1. CdMgTe2 in P3m1, (11-20) surface, 11.4 Å film: r²SCAN computed smallest direct gap 2.401 eV
2. CrOBr in Pmmn: LDA volume 16.5 Å³/atom [experiment: volume = 17.40 Å³/atom (diffraction)]
3. hexagonal La3Si3Sb in P-6m2, Sn_Sb, 1/4 substitution: LDA lattice constant a 4.614 Å, lattice constant c 9.935 Å, mean distance from the doped site to its 3 nearest neighbours 2.613 Å, change in volume per atom -0.009 %
4. double perovskite Ba2ScNbO6, Hf_Nb, 1/4 substitution: TPSS (remark: doubtful) net spin moment of the cell 0.334 μB, largest spin moment on one atom 0.027 μB
5. Bi2CoAlO6 in Pmm2, neutral O vacancy (next to 2 Al), 30-atom cell: r²SCAN+rVV10 (remark: not the ground state) computed widest gap near the Fermi level 0.786 eV, computed gap between filled and empty levels 0.037 eV
6. Zr, (111) film, about 10 Å thick, with Hf for the outermost Zr: GGA-PBEsol computed band gap 0.00 eV
7. trigonal FePtNi in P3m1: GGA-PBEsol formation energy -0.04 eV/atom
8. orthorhombic TaVO5 in Pmn2_1: GGA-PBEsol lattice constant a 3.736 Å, lattice constant b 3.896 Å, lattice constant c 12.41 Å, density 5.735 g/cm³, mean distance to the nearest neighbour 1.793 Å, mean distance from V to its 2 nearest neighbours 1.668 Å
9. beta-InSe, Pb_In, 1/16 substitution: PBE+D3 (remark: doubtful: the moment doesn't fit the electron count, so bands are partly filled on this k-mesh) net spin moment of the cell 0.759 μB, largest spin moment on one atom 0.219 μB
10. InSb2Se4Br, isolated sheet: GGA-PBEsol lattice constant a 3.978 Å, lattice constant b 17.21 Å, mean distance to the nearest neighbour 2.688 Å, height between the outermost atoms 5.779 Å, mean distance from In to its 6 nearest neighbours 2.780 Å
11. beta-Lu2Si2O7(110) surface, d_slab = 5.3 Å: r²SCAN computed band gap 4.20 eV [experiment: bulk Lu2Si2O7 (C2/m): optical gap = 7.15 eV (10 K, exciton peak in synchrotron VUV luminescence excitation)]
12. trigonal In3P2Sb in P3m1, Si_Sb, 1/4 substitution: WC (remark: doubtful: it includes the strain energy of another functional's geometry) substitution energy 0.59 eV